First-principles data

HgPbTe2 (space group P63mc)
functional: PBE0
calculated direct band gap: 1.793 eV

Ca2LuO6Sb (space group C2/m)
functional: PBEsol+D3
calculated direct band gap: 3.781 eV

cubic perovskite lead zirconate
functional: evGW0@r2SCAN
calculated direct band gap: 3.084 eV
median optical transition energy: 6.585 eV

BaO8Pb5Zr (space group Immm)
functional: DFT-PBEsol
calculated direct band gap: 0.979 eV

Hg7MgS4Se4 (space group P3m1), -1.2% (11-20) biaxial strain
functional: DFT-HSE06
calculated direct band gap: 0.201 eV

GeHfN2O (space group Cc), -1.5% (001) biaxial strain
functional: evGW0@PBEsol
calculated direct band gap: 5.053 eV

Al2As2Ga3N3 (space group C2), +3% (001) biaxial strain
functional: DFT-HSE06
calculated direct band gap: 1.834 eV
m_h* (harmonic average over directions): 0.406 m₀
strain energy: 17.70 meV/atom
mean in-plane normal stress in the tension-positive convention: 6.318 GPa

C10H4N2S2 (space group P-1), -1% (010) biaxial strain
functional: LMBJ
calculated direct band gap: 2.431 eV

Cu2GaAlS4 (space group I-4), +1.5% uniaxial strain along [110]
functional: DFT-HSE06
calculated direct band gap: 2.603 eV
m_h* (harmonic average over directions): 0.654 m₀
strain energy: 1.159 meV/atom

bcc argon (space group Im-3m)
functional: evGW0@r2SCAN
calculated direct band gap: 14.21 eV
measured: Ar (fcc, Fm-3m): band gap = 14.19 eV

In5Al3P4Sb4 (space group R3m)
functional: DFT-HSE06
calculated direct band gap: 0.188 eV

La2MgO6Si (space group R-3), -1.2% (0001) biaxial strain
functional: PBEsol0
calculated direct band gap: 6.327 eV

cadmium titanate (CdTiO3) (space group Pmc21)
functional: DFT-HSE06
calculated direct band gap: 3.822 eV
measured: CdTiO3 (Pnma): band gap = 2.8 eV (powder, diffuse reflectance)

β-magnesium pyrovanadate, +0.5% axial strain in the [010] direction
functional: DFT-HSE06
calculated direct band gap: 4.604 eV
m_h* (harmonic average over directions): 3.087 m₀
strain energy: 0.129 meV/atom
axial stress under uniaxial loading (tensile positive): 0.725 GPa

N4SiY2Zn (space group I-42m)
functional: DFT-HSE06
calculated direct band gap: 2.906 eV
m_h* (harmonic average over directions): 1.504 m₀

AlN7Sc6 (space group I4/mmm), external pressure of 4.5 GPa
functional: DFT-r2SCAN
calculated direct band gap: 0.358 eV